First-principles data

Calculations on vacancy-ordered double perovskite cesium hexaiodotellurate with BLYP yield an atomic volume of 56.0 Å3/atom.
With MS2, we obtain for Heusler-type trimanganese silicide an atomic volume of 10.8 Å3/atom. In experiments on Mn3Si (Fm-3m), the volume is 11.71 Å³/atom (diffraction).
Calculations on monoclinic dimolybdenum trisulfide (Mo2S3) (P21/m) with r²SCAN0 yield an atomic volume of 16.5 Å3/atom. In experiments on Mo2S3 (P21/m), the volume is 16.48 Å³/atom (diffraction).
Calculations on orthorhombic osmium sesquisilicide (Os2Si3) (Pbcn) with HSE06 yield an atomic volume of 13.8 Å3/atom. In the lab, it shows a volume of 13.74 Å³/atom (diffraction).
Calculations on wolframite indium orthotantalate with r²SCANh yield an atomic volume of 12.0 Å3/atom. When it is measured, the volume is 11.98 Å³/atom (diffraction).
Calculations on monoclinic AuTeI (P21/c) with r²SCANh yield an atomic volume of 35.1 Å3/atom. In the lab, it shows a volume of 32.36 Å³/atom (diffraction).
With r²SCAN+D3, we obtain for Eu9MgB20O41S2 (P63/m) an atomic volume of 10.1 Å3/atom.
Calculations on beta-GeS2 (P21/c) with revPBE+D3 yield an atomic volume of 24.3 Å3/atom. Measurements on GeS2 (P21/c) find a volume of 25.78 Å³/atom (diffraction).
With r²SCAN+D4, we obtain for monoclinic Bi7O5F11 (C2) an atomic volume of 14.7 Å3/atom. Experimentally, Bi7O5F11 (C2) has a volume of 14.85 Å³/atom (293 K, diffraction).
Calculations on trigonal palladium thiophosphate (Pd3P2S8) (P-3m1) with PBE+D3 yield an atomic volume of 22.4 Å3/atom. As measured, it has a volume of 22.54 Å³/atom (diffraction).
Calculations on Cr2AlC MAX phase (P63/mmc) with BLYP yield an atomic volume of 11.6 Å3/atom.
With HSE06, we obtain for hexagonal titanium aluminium carbide 312 (Ti3AlC2) (P63/mmc) an atomic volume of 12.5 Å3/atom.
With B3LYP, we obtain for c-trizirconium tetranitride (I-43d) an atomic volume of 11.5 Å3/atom. As measured, it has a volume of 10.94 Å³/atom (diffraction).
Calculations on corundum-type Co4Nb2O9 with r²SCAN+D4 yield an atomic volume of 10.7 Å3/atom. Experiment gives it a volume of 10.96 Å³/atom (diffraction).
Calculations on Ir2S3 (Pbcn) with HSE06 yield an atomic volume of 15.6 Å3/atom.
With AM05, we obtain for trigonal SrMn2As2 (P-3m1) an atomic volume of 21.2 Å3/atom.
With PBEsol, we obtain for Na2MoO4 (Fd-3m) an atomic volume of 13.4 Å3/atom. Experiment gives it a volume of 13.50 Å³/atom (298 K, diffraction).
Calculations on pyrite-type OsS2 (Pa-3) with r²SCAN yield an atomic volume of 15.0 Å3/atom. In experiments on it, the volume is 14.79 Å³/atom (diffraction).
Calculations on monoclinic zirconium trisulphide (ZrS3) (P21/m) with OFR2 yield an atomic volume of 20.9 Å3/atom.
With r²SCAN-L, we obtain for monoclinic copper diphosphide (CuP2) (P21/c) an atomic volume of 16.2 Å3/atom. Experiment gives it a volume of 16.14 Å³/atom (diffraction).
With vdW-DF3-opt2, we obtain for claudetite I (diarsenic trioxide) an atomic volume of 15.6 Å3/atom. In the lab, As2O3 (P21/c) shows a volume of 15.30 Å³/atom (diffraction).
With vdW-DF3-opt2, we obtain for YNiSb (F-43m) an atomic volume of 21.0 Å3/atom. Experimentally, it has a volume of 20.96 Å³/atom (diffraction).
With r²SCAN, we obtain for monoclinic niobium triselenide (NbSe3) (P21/m) an atomic volume of 22.6 Å3/atom. In experiments on it, the volume is 21.30 Å³/atom (diffraction).
With HSE06, we obtain for cubic titanium dihydride an atomic volume of 7.0 Å3/atom. In experiments on it, the volume is 7.25 Å³/atom (diffraction).